First-principles data

We ran r2SCAN+rVV10 on rhombohedral Ca3Cu2Al2As4 (#166) and found that its mean atomic volume is 21.3 Å3/atom.
When orthorhombic KCaI3 (#63) is calculated with r2SCAN+rVV10, the mean atomic volume is 39.3 Å3/atom.
When BaB2C6 (Cm) is calculated with r2SCAN, the mean atomic volume is 13.4 Å3/atom.
When orthorhombic K2O2 (#64) is calculated with HSE06, the mean atomic volume is 19.1 Å3/atom. In the lab, K2O2 (Cmce) shows a volume of 19.10 Å³/atom (diffraction).
When RbGeI3 (Pm-3m) is calculated with r2SCAN+rVV10, the mean atomic volume is 40.0 Å3/atom. Experimentally, RbGeI3 (Pm-3m) has a volume of 43.07 Å³/atom (diffraction).
We ran PBEsol on ScIrH3 (Cmcm) and found that its mean atomic volume is 8.6 Å3/atom.
We ran r2SCAN on tetragonal Li4Zn3Ga (#115) and found that its mean atomic volume is 14.2 Å3/atom.
We ran r2SCAN on CsSbO3 (R-3) and found that its mean atomic volume is 20.1 Å3/atom.